Computed values

## Hf3O8Zr (space group No. 1)
PBEsol results
cell volume per atom: 11.4 Å³/atom

## CuIn5Se8 (space group No. 111), -1% biaxial strain in the (001) plane
PBEsol results
cell volume per atom: 26.8 Å³/atom

## Ca4CdLi2Zn (space group No. 166), +1.5% biaxial strain in the (0001) plane
PET-MAD-S 1.6 (machine-learned potential) results
cell volume per atom: 28.3 Å³/atom

## Nb3ReS4Se4 (space group No. 156), -2% biaxial strain in the (0001) plane
PBE+D3(BJ) results
cell volume per atom: 18.8 Å³/atom

## Cl3K5Se (space group No. 189)
LDA results
cell volume per atom: 40.3 Å³/atom

## tantalum(III) nitride (space group No. 109)
PBE results
cell volume per atom: 10.9 Å³/atom
experiment: TaN (P6/mmm): volume 11.31 Å³/atom (diffraction)

## F4LiV (space group No. 88), spins ferromagnetic
revPBE results
cell volume per atom: 11.5 Å³/atom

## InAl4P5 (space group R3m), -1% uniaxial strain along [0001]
PBEsol results
cell volume per atom: 21.6 Å³/atom